Within DFT-PBEsol, anti-NiAs-type niobium nitride (+0.8% (0001) biaxial strain) (remark: without LO-TO splitting) is found to have a maximum zone-center phonon frequency (no LO-TO splitting) of 654 cm-1. sodium niobate in R3m was studied in DFT-PBE (remark: without LO-TO splitting), where its maximum zone-center phonon frequency (no LO-TO splitting) equals 617 cm-1. Within Stillinger-Weber (force field), CdZnSSe in P3m1 (-0.75% (0001) biaxial strain) (remark: without LO-TO splitting) is found to have a maximum zone-center phonon frequency (no LO-TO splitting) of 430 cm-1. VSi3C4 in P3m1 was studied in MACE-MPA-0 (machine-learned potential) (remark: without LO-TO splitting), where its maximum zone-center phonon frequency (no LO-TO splitting) equals 808 cm-1. Measurements on unstrained PbO2 (P42/mnm) find a highest zone-centre phonon of 653 cm⁻¹ (Raman). β-PbO2 in P42/mnm (-3% uniaxial strain along [001]) was studied in DFT-PBEsol (remark: without LO-TO splitting), where its maximum zone-center phonon frequency (no LO-TO splitting) equals 628 cm-1. Within DFT-PBEsol, Sc3In2N5 in Immm (remark: without LO-TO splitting) is found to have a maximum zone-center phonon frequency (no LO-TO splitting) of 603 cm-1. Within PBE+D3, wurtzite CdSe in P63mc (-3% uniaxial strain along [0001]) (remark: without LO-TO splitting) is found to have a maximum zone-center phonon frequency (no LO-TO splitting) of 191 cm-1. Within DFT-PBE, CsCl-type nitinol (remark: without LO-TO splitting) is found to have a maximum zone-center phonon frequency (no LO-TO splitting) of 203 cm-1. Within r2SCAN+rVV10, Pb2Bi2Te5 in P-3m1 (remark: without LO-TO splitting) is found to have a maximum zone-center phonon frequency (no LO-TO splitting) of 139 cm-1. Within GFN1-xTB (tight binding), W4Se7Te in P3m1 (-1.2% biaxial strain in the (0001) plane) (remark: without LO-TO splitting) is found to have a maximum zone-center phonon frequency (no LO-TO splitting) of 316 cm-1. BiRu2AlO6 in R3 was studied in PET-OMat-S (machine-learned potential) (remark: without LO-TO splitting), where its maximum zone-center phonon frequency (no LO-TO splitting) equals 580 cm-1. Within PET-OMat-S (machine-learned potential), Co5Pd in Amm2 (remark: without LO-TO splitting) is found to have a maximum zone-center phonon frequency (no LO-TO splitting) of 280 cm-1. Within Stillinger-Weber (force field), Hg2SSe in Cm (remark: without LO-TO splitting) is found to have a maximum zone-center phonon frequency (no LO-TO splitting) of 339 cm-1. LiMg6GaO8 in P4/mmm (ε = +2% along [110], all other strain components zero) was studied in DFT-PBE (remark: without LO-TO splitting), where its maximum zone-center phonon frequency (no LO-TO splitting) equals 635 cm-1. alpha-titanium in P63/mmc (uniaxial strain ε = +1% along [1-100]) was studied in DFT-PBE (remark: without LO-TO splitting), where its maximum zone-center phonon frequency (no LO-TO splitting) equals 180 cm-1. Within GFN1-xTB (tight binding), titanium nitride (uniaxial strain ε = +1.5% along [111]) (remark: without LO-TO splitting) is found to have a maximum zone-center phonon frequency (no LO-TO splitting) of 278 cm-1.